With PBEsol, we obtain for substitutional Si on the Ga site in tetragonal Sr2GaSbO6 (space group P4/mbm, No. 127) (1-in-4 replacement) a lattice constant a of 5.507 Å, a unit cell dimension c of 8.036 Å, an average of the 6 shortest interatomic distances from the doping site of 1.849 Å and a per-atom volume change ΔV/V0 of -0.750 %. With PBE, we obtain for Ga substituting for Al (site 1 of 2) in In2Al3As5 (space group C2) (1 in 9) a lattice constant a of 13.17 Å, a b lattice parameter of 5.908 Å, a unit cell dimension c of 9.316 Å, an average of the 4 shortest interatomic distances from the doping site of 2.498 Å and a per-atom volume change ΔV/V0 of 0.100 %. Calculations on triclinic CaFeP2O7 (space group P-1, No. 2) with PBEsol yield a lattice constant a of 6.435 Å, a b lattice parameter of 6.455 Å and a unit cell dimension c of 6.592 Å. Calculations on alpha-ZrNI (space group Pmmn, No. 59) with r²SCAN+D3(BJ) yield a lattice constant a of 3.744 Å, a b lattice parameter of 4.102 Å, a unit cell dimension c of 9.486 Å, a density ρ of 5.291 g cm⁻³, a mean nearest-neighbour distance of 2.418 Å and an average layer-to-layer distance of 9.486 Å. In experiments on ZrNI (Pmmn), a = 4.114, b = 3.724, c = 9.431 Å (on the paper's own axes) and the density is 5.31 g/cm³ (FeOCl type, X-ray density, X-ray powder diffraction).